Simulation summary

formula; space group; case; experimental value; method; remark; result
ZrNbP2; R3m; -; -; PBEsol; -; "resistivity times mean free path, ρλ (mean over directions) 12.59 10⁻¹⁶ Ω m²; resistivity times mean free path, ρλ (in the basal plane) 13.86 10⁻¹⁶ Ω m²; resistivity times mean free path, ρλ (along c) 10.64 10⁻¹⁶ Ω m²; Poisson's ratio (Hill average) 0.292; longitudinal speed of sound in a polycrystal 6.728 km/s; transverse speed of sound in a polycrystal 3.649 km/s"
WGa2; R-3m; -; -; PBEsol; -; "density of states within about 0.2 eV of the Fermi level 0.645 states/eV per atom; shear modulus (Hill average) 46.56 GPa; Young's modulus (Hill average) 126.5 GPa; elastic constant C11 186.5 GPa; elastic constant C12 126.2 GPa; elastic constant C13 130.9 GPa"
CdGa2O4; P-42m; +1.2% biaxial strain in the (001) plane; unstrained CdGa2O4 (Fd-3m): band gap = 3.5 eV (powder, diffuse reflectance); HSE06; -; calculated smallest direct gap 3.114 eV
Ba2AgSb; Fm-3m; -; -; PBEsol; -; volume 34.0 Å³/atom
ScAlN2; Pmmn; -; -; HSE12; -; calculated smallest direct gap 2.385 eV
Pb3MgSe2Te2; R3m; -; -; PBEsol; -; lowest optical phonon at the zone centre (negative if imaginary) 39.37 cm⁻¹
AlB2-type CrB2; -; +0.75% shear strain between [1-100] and [11-20]; -; PBEsol; without LO-TO splitting; top optical phonon 953 cm-1
Zn2Si; Fm-3m; -; -; revTPSS; -; energy of formation 0.15 eV/atom